Al3GaO6 [Cm]; WC; calculated largest spacing between adjacent energy levels near the Fermi level: 3.828 eV; calculated E_gap (HOMO-LUMO): 3.828 eV [measured: Al3GaO6 (alloy, R-3c): band gap = 7.88 eV (film, XPS energy-loss onset)]